{"formula": "4H-ZnS", "case": "P63mc starting geometry", "xc": "LDA", "average volume per atom [A^3/atom]": 18.6, "observed": "volume = 19.81 Å³/atom (4-layer polytype, diffraction)"}
{"formula": "YGaN2", "sg": "P-4m2", "case": "ε_biax = +1.5% in the (110) plane", "xc": "PBEsol", "average volume per atom [A^3/atom]": 14.6}
{"formula": "zinc-blende BeSe", "sg": "F-43m", "xc": "MS2", "average volume per atom [A^3/atom]": 17.0}
{"formula": "antifluorite Li2S", "sg": "Fm-3m", "xc": "PBE", "average volume per atom [A^3/atom]": 15.5, "observed": "volume = 15.62 Å³/atom (diffraction)"}
{"formula": "KCu2Se2", "sg": "I4/mmm", "xc": "PET-OMAD-S (machine-learned potential)", "average volume per atom [A^3/atom]": 20.6, "observed": "KCu2Se2 (Fmmm): volume = 21.91 Å³/atom (diffraction)"}
{"formula": "ordered Sn0.5Ge0.5O2", "sg": "I4_1/a", "xc": "LDA", "average volume per atom [A^3/atom]": 10.1}
{"formula": "ordered In0.25Ga0.75Sb", "sg": "P-4m2", "xc": "PET-OMAD-S (machine-learned potential)", "average volume per atom [A^3/atom]": 30.0}
{"formula": "ZnO", "sg": "F-43m", "case": "ε_biax = +2.25% in the (001) plane", "xc": "rigid-ion Morse (force field)", "average volume per atom [A^3/atom]": 11.7, "observed": "unstrained ZnO (P63mc): volume = 11.90 Å³/atom (293 K, diffraction)"}
{"formula": "face-centered cubic Al", "case": "+1% strain applied along the [001] axis", "xc": "vdW-DF", "average volume per atom [A^3/atom]": 17.2, "observed": "unstrained Al (Fm-3m): volume = 16.60 Å³/atom (diffraction)"}
{"formula": "ordered PbTe0.75S0.25", "sg": "Pm-3m", "xc": "PBEsol", "average volume per atom [A^3/atom]": 31.6}
{"formula": "LaRu3B2", "sg": "P6/mmm", "xc": "LDA", "average volume per atom [A^3/atom]": 13.0, "observed": "volume = 13.63 Å³/atom (diffraction)"}
{"formula": "AlB2-type ZrB2", "case": "ε_biax = +1% in the (10-10) plane", "xc": "PBEsol", "average volume per atom [A^3/atom]": 10.2, "observed": "unstrained ZrB2 (P6/mmm): volume = 10.18 Å³/atom (diffraction)"}
{"formula": "TiWGe4", "sg": "P4/mmm", "xc": "PBE", "average volume per atom [A^3/atom]": 15.9}
{"formula": "defect chalcopyrite HgGa2Te4", "sg": "I-4", "xc": "PET-OMAD-S (machine-learned potential)", "average volume per atom [A^3/atom]": 31.2}
{"formula": "L12 ScGa3", "sg": "Pm-3m", "case": "-1.5% biaxial strain in the (111) plane", "xc": "PBEsol", "average volume per atom [A^3/atom]": 16.3, "observed": "unstrained ScGa3 (Pm-3m): volume = 17.17 Å³/atom (diffraction)"}
{"formula": "ordered In0.5Ga0.5N", "sg": "P3m1", "case": "ε_biax = -1% in the (0001) plane", "xc": "GFN1-xTB (tight binding)", "average volume per atom [A^3/atom]": 14.8}
{"formula": "Sc4C3", "sg": "R-3m", "xc": "PET-OMat-S+D3(BJ) (machine-learned potential)", "average volume per atom [A^3/atom]": 15.7}
{"formula": "ordered AlSe0.5S0.5", "sg": "R3m", "xc": "PBEsol+D3(BJ)", "average volume per atom [A^3/atom]": 21.9}
{"formula": "ordered In0.75Ga0.25N", "sg": "P-4m2", "xc": "PBEsol", "average volume per atom [A^3/atom]": 14.4}
{"formula": "A7 Sb", "xc": "PBEsol", "average volume per atom [A^3/atom]": 29.9, "observed": "volume = 29.96 Å³/atom (4 K, diffraction)"}
{"formula": "rock-salt BaS", "xc": "PBEsol", "average volume per atom [A^3/atom]": 31.7, "observed": "volume = 32.58 Å³/atom (diffraction)"}
{"formula": "MoW2", "sg": "I4/mmm", "xc": "PBEsol", "average volume per atom [A^3/atom]": 15.6}
{"formula": "Y3TiN4", "sg": "Pm-3m", "xc": "PBEsol", "average volume per atom [A^3/atom]": 13.1}
{"formula": "alpha-GeTe", "sg": "R3m", "case": "at 2 GPa", "xc": "r2SCAN", "average volume per atom [A^3/atom]": 26.4, "observed": "GeTe (Fm-3m) at ambient pressure: volume = 27.16 Å³/atom (diffraction)"}
{"formula": "Al2PAs", "sg": "P3m1", "case": "-2.4% biaxial strain in the (11-20) plane", "xc": "r2SCAN", "average volume per atom [A^3/atom]": 21.1}
{"formula": "ceria (CeO2)", "xc": "SevenNet-l3i5 (machine-learned potential)", "average volume per atom [A^3/atom]": 13.6, "observed": "volume = 13.18 Å³/atom (298 K, diffraction)"}
{"formula": "rock-salt MgTe", "xc": "PBE", "average volume per atom [A^3/atom]": 26.7, "observed": "MgTe (P63mc): volume = 33.00 Å³/atom (diffraction)"}
{"formula": "rock-salt TiN", "sg": "Fm-3m", "case": "+1.6% strain applied along the [111] axis", "xc": "optB88-vdW", "average volume per atom [A^3/atom]": 9.6, "observed": "unstrained TiN (Fm-3m): volume = 9.51 Å³/atom (diffraction)"}
{"formula": "hcp Cd", "case": "ε_biax = -1.5% in the (10-10) plane", "xc": "RPBE+D3", "average volume per atom [A^3/atom]": 23.2, "observed": "unstrained Cd (P63/mmc): volume = 21.59 Å³/atom (diffraction)"}
{"formula": "L10 CuPd", "sg": "P4/mmm", "xc": "LDA", "average volume per atom [A^3/atom]": 12.6, "observed": "CuPd (Pm-3m): volume = 13.34 Å³/atom (diffraction)"}
{"formula": "K2BrF", "sg": "P4/mmm", "xc": "LDA", "average volume per atom [A^3/atom]": 26.6}
{"formula": "hexagonal HfB2", "xc": "PBE", "average volume per atom [A^3/atom]": 10.0, "observed": "volume = 9.90 Å³/atom (diffraction)"}